Simulation summary

When Rb2NaMnO4 (P2_1/m) is calculated with r2SCAN+U, the u_rms(Mn) along a at 298 K is 0.112 angstrom, the root-mean-square displacement of manganese atoms along b at 298 K is 0.103 angstrom, the r.m.s. amplitude of thermal vibration of Mn along the c-axis at T = 298 K is 0.088 angstrom, the u_rms(O) along a at 298 K is 0.157 angstrom, the root-mean-square displacement of oxygen atoms along b at 298 K is 0.145 angstrom and the r.m.s. amplitude of thermal vibration of O along the c-axis at T = 298 K is 0.131 angstrom.

We ran r²SCAN on YCu3S3 (P-31m) and found that its lattice vibrational free energy at 50 K is 32 meV atom⁻¹, its lattice vibrational free energy at 100 K is 28 meV atom⁻¹, its lattice vibrational free energy at 200 K is 9 meV atom⁻¹, its lattice vibrational free energy at 298 K is -21 meV atom⁻¹, its lattice vibrational free energy at 600 K is -156 meV atom⁻¹ and its lattice vibrational free energy at 1000 K is -394 meV atom⁻¹.

When SmPO4 (P21/c) is measured, the thermal conductivity is 3.9 W/(m K) (polycrystal, 323 K). When samarium(III) phosphate (SmPO4) (P6_422) (at 300 K) is calculated with r²SCAN, the lattice contribution to the thermal conductivity is 4.4 W m-1 K-1, the isotopically pure lattice thermal conductivity is 4.4 W m-1 K-1, the lattice thermal conductivity at a grain size of 100 nm is 3.2 W m-1 K-1, the phonon thermal diffusivity D_ph is 2.4 mm²/s, the C_V/V is 1.86 MJ/(m³ K) and the C_v-weighted anharmonic phonon linewidth as % of frequency is 1.7.

When p-type carriers in SrB2S4 (R-3) is calculated with r2SCAN + SOC, the maximum PF/τ at 300 K is 15 ×10¹⁰ W/(m K² s), the maximum PF/τ at 600 K is 19 ×10¹⁰ W/(m K² s) and the maximum PF/τ at 900 K is 19 ×10¹⁰ W/(m K² s).

We ran r²SCAN on LiNdTi2O6 (Pmc2_1) (at 300 K) and found that its upper cut-off frequency enclosing 50% of the integrated spectral thermal conductivity κ(ω) is 61 cm-1 and its upper cut-off frequency enclosing 90% of the integrated spectral thermal conductivity κ(ω) is 220 cm-1.

We ran r²SCAN on Cu4O(PO4)2 (Pnma) and found that its mean on-site force constant Φ_ii of Cu is 199 N/m, its mean on-site force constant Φ_ii of P is 948 N/m and its mean on-site force constant Φ_ii of O is 327 N/m.

We ran r²SCAN on MgB2O4 (Pbcn) (at 300 K) and found that its 50% thermal conductivity accumulation frequency at 100 nm grain size is 161 cm-1 and its 90% thermal conductivity accumulation frequency at 100 nm grain size is 634 cm-1.

We ran r²SCAN on GeRuS (Pmn2_1) and found that its per-axis rms displacement of Ge atoms from equilibrium at 298 K is 0.066 angstrom, its per-axis rms displacement of Ru atoms from equilibrium at 298 K is 0.052 angstrom and its per-axis rms displacement of S atoms from equilibrium at 298 K is 0.060 angstrom.